Simulation summary

compound  space group  system  method  remark  result  experiment
InAu2SbBi2  -  (11-20) film, about 9 Å thick (on the ordered crystal's own axes), with Al for the outermost In  PBEsol  -  average distance from each atom to its closest neighbor 2.736 Å; vertical height h between the lowest and highest atoms 7.605 Å; minimum distance d_min from a substitution site to any atom in the rest of the slab 2.530 Å  -
Ni3In2  No. 194  -  HSE06  -  N(E) within ~0.4 eV of E_F 0.293 states/eV per atom  -
NbVFe2  P4/mmm  -  PBEsol  -  C12 131.8 GPa; C13 179.1 GPa; C33 387.4 GPa; C44 85.88 GPa; largest single-site spin moment (m_max) 0.204 μ_B; Poisson's ratio from the Hill-averaged bulk and shear moduli 0.339  -
Co4AgAl5 (110)  No. 123  8.0 Å film  SG4  -  N(E) within ~0.2 eV of E_F 0.624 states/eV per atom  -
Sc2Zn  I4/mmm  (100) surface, 6.5 Å film  r2SCAN  -  N(E) within ~0.2 eV of E_F 1.182 states/eV per atom  -
La2PdIn2 (010)  No. 12  8.0 Å film  PBEsol  -  specific surface energy 0.95 J/m2  -
TaIrRhZn  No. 119  -  BEEF-vdW  -  N(E) within ~0.4 eV of E_F 0.304 states/eV per atom  -
ThFe2Ge2  No. 139  -  r2SCAN  -  formation energy per atom -0.30 eV/atom  -
Ca3InN3  No. 176  -  r2SCAN  -  volume 17.2 Å³/atom  -
Cd5Se3Te2 (010)  No. 160  6.6 Å film  AM05  -  theoretical electronic band gap 1.65 eV  CdSe0.6Te0.4 (hexagonal, P63mc): band gap 1.55 eV (film, optical absorption)
orthorhombic GeS  No. 62  substitutional vanadium impurity at the Ge site, 1 in 16  DD-RSH-CAM  doubtful  theoretical largest energy gap near the Fermi level 1.752 eV  undoped GeS (Pnma): band gap 1.6 eV
TaFe2Pt  I-4m2  (100) surface, 3.7 Å film  PBEsol  -  total magnetic moment per atom 0.97 Bohr magnetons per atom  -
IrPd5  No. 38  -  r2SCAN  -  volume 14.9 Å³/atom  -
ScRh2Si (100)  No. 139  6.2 Å film  HSE06  doubtful: it includes the strain energy of another functional's geometry  specific surface energy 1.85 J/m2  -
MgCd2Hg2Te5  No. 8  substitutional vanadium impurity at the Cd site (site 2 of 2), 1 in 6  r2SCAN+D3(BJ)-ATM  -  total magnetic moment per cell 3 μ_B; largest single-site spin moment (m_max) 2.642 μ_B  -
SrB2C2  P4/mbm  (100) surface, 8.1 Å film  PET-OMat-S (machine-learned potential)  -  specific surface energy 1.93 J/m2  -
SrTeV2O8  No. 12  -  r2SCAN  -  median optical excitation energy 5.888 eV  -
Y6Sb2As3Te  P-1  W substituting for Sb, 1 in 6  HSE06  doubtful: it includes the strain energy of another functional's geometry  ΔE_sub 7.74 eV  -
Bi3AsSe3  P21/m  Cl substituting for Se (site 1 of 3), 1 in 12  MS1  doubtful: it includes the strain energy of another functional's geometry  ΔE_sub -0.94 eV  -
GaSeS  No. 1  -  PBEsol  -  VRH shear modulus G 18.22 GPa; E_VRH 44.56 GPa; Poisson's ratio from the Hill-averaged bulk and shear moduli 0.223  -
CsNaCd2Sb2  No. 164  -  HSEsol  -  N(E) within ~0.4 eV of E_F 0.042 states/eV per atom  -
MgZrAg (101)  No. 129  12.6 Å film  rMS-RPBEl  -  N(E) within ~0.2 eV of E_F 0.579 states/eV per atom  -
CuIrIn4  No. 123  -  MS-PBEl  doubtful  formation energy referenced to the Fm-3m phases of IrIn2 and CuIn2 -9.592 meV/atom  -
CsICl6  R-3m  -  PBEsol  -  formation energy per atom -0.78 eV/atom  -
Mg4Cd5HgTe10  C222  -  vdW-DF-cx  doubtful: it includes the strain energy of another functional's geometry  formation energy referenced to the I-4m2 phases of Mg2Cd3Te5 and Mg2Hg3Te5 0.013 meV/atom  -
Cd4Hg2Se3Te3  No. 6  neutral V_Cd (next to 1 Se and 3 Te), 24-atom cell  optB88-vdW  -  theoretical occupied-unoccupied gap 0.000 eV  -
PbSnSe2  No. 12  -  PBEsol  -  theoretical electronic band gap 0.00 eV  -
Ti2AlC MAX phase  No. 194  Ag_Al, 1 in 8  r2SCAN  -  ΔE_sub 1.38 eV  -
SrYSe2F (101)  No. 129  7.8 Å film  HSE03  -  theoretical lowest direct bandgap 1.985 eV  -
Cd5STe4 (100)  No. 119  9.0 Å film  HSE12s  -  IP 5.84 eV  -
SrAuIn (100)  No. 62  11.5 Å film  r2SCAN+SOC  -  N(E) within ~0.2 eV of E_F 0.622 states/eV per atom  -
LuNi  Pnma  (010) surface, 6.0 Å film  r2SCAN+rVV10  -  vacuum work function 3.81 eV  -